Computed values

* TaON (space group Pca21): HSE06 theoretical direct gap E_g^dir 2.92 eV, ρ 11.31 g/cc, energy relative to competing phases 64 meV per atom [measured: TaON (C2/m): smallest direct gap = 2.59 eV (powder, optical)]
* HfZr₂C (space group #139): r2SCAN ρ 8.47 g/cc, energy relative to competing phases 147 meV per atom, energy of cohesion 6.77 eV atom⁻¹, DOS at the Fermi level 0.98 per eV per atom
* AgCu₂Se₂ (space group #115): r2SCAN+rVV10 formation energy from the elements -0.10 eV atom⁻¹
* Ti5CrIn2 (space group I4/mcm), u: 5.9, double counting: fixed, bands: pbesol, kelvin: 600: PBEsol+DMFT at 600 K with U = 5.9 eV and a fixed double counting, paramagnetic PM-state E_gap (DMFT) 0.0 eV, DMFT mass enhancement 1.40, Sommerfeld coefficient γ per formula unit from DMFT 29.5 mJ/(mol K²), DMFT long-time local moment along one axis in the paramagnetic state, maximum over sites 0.31 Bohr magnetons, largest DMFT instantaneous on-site magnetic moment (z component) 2.13 Bohr magnetons
* CrB2 (space group P63/mmc): r2SCAN atomic volume 8.0 Å3/atom [measured: CrB2 (P6/mmm): volume = 7.82 Å³/atom (diffraction)]
* Li5Fe4CoAs5 (space group P4/n), double counting: fixed, bands: r2scan, kelvin: 600: r2SCAN+DMFT at 600 K with a fixed double counting, paramagnetic PM-state E_gap (DMFT) 0.0 eV, DMFT long-time local moment along one axis in the paramagnetic state, maximum over sites 0.93 Bohr magnetons, largest DMFT instantaneous on-site magnetic moment (z component) 2.06 Bohr magnetons
* half-Heusler LiMgSb (space group #216): HSE06 theoretical band gap 1.66 eV
* CrF₄ (chromium tetrafluoride) (space group #15): r2SCAN+U+rVV10 maximum on-site magnetic moment 1.55 Bohr magnetons, net magnetization 0.00 T, E(lowest non-FM order) − E(FM) -2.8 meV per magnetic atom
* Li₂₃Mg₆V₃N₁₆ (space group #217): r2SCAN (remark: the magnetic order is undecided) magnetic moment per atom 0.04 μ_B/atom
* AgHg₃Si₂OF₁₃ (space group #160): r2SCAN formation energy from the elements -2.29 eV atom⁻¹
* Bi₂InO₂SeSCl (space group #107): r2SCAN+rVV10 ρ 7.48 g/cc, energy of cohesion 3.67 eV atom⁻¹
* NaFeO₂ (sodium ferrite) (space group #43): HSE06 theoretical band gap 4.24 eV
* Co₃Ni (space group #221): r2SCAN formation energy from the elements -0.01 eV atom⁻¹
* MnCu₃ (space group #221): r2SCAN atomic volume 12.4 Å3/atom
* WSiC₂ (space group #194): r2SCAN formation energy from the elements 0.24 eV atom⁻¹
* Rb₅Li₅CdMn₄Se₁₀ (space group #8): r2SCAN+rVV10 K_0 27 GPa
* TiMo₂In (space group #99): r2SCAN theoretical band gap 0.00 eV
* TcClF3 (space group P21/c): r2SCAN+rVV10 atomic volume 16.9 Å3/atom
* BaAu3GaS4 (space group C2/c): r2SCAN theoretical direct gap E_g^dir 2.19 eV
* Sc₃AlO(211) surface (space group #221): r2SCAN γ_surf 1.56 J/m^2
* NbO(AsO4) (space group P4/n): HSE06 atomic volume 12.9 Å3/atom
* CoPd₂Au₄Zn₅ (space group #123): r2SCAN maximum on-site magnetic moment 1.56 Bohr magnetons, net magnetization 0.00 T, magnitude of the spin polarization at the Fermi level 0.00 %, E(lowest non-FM order) − E(FM) -54.1 meV per magnetic atom
* BaLa3O3 (space group Pm-3m): r2SCAN (remark: the magnetic order is undecided) magnetic moment per atom 0.15 μ_B/atom
* La₁₀CoPdBi₁₀ (space group #81), double counting: fixed, bands: r2scan, kelvin: 600: r2SCAN+DMFT at 600 K with a fixed double counting, paramagnetic PM-state E_gap (DMFT) 0.0 eV, DMFT long-time local moment along one axis in the paramagnetic state, maximum over sites 1.31 Bohr magnetons, largest DMFT instantaneous on-site magnetic moment (z component) 1.64 Bohr magnetons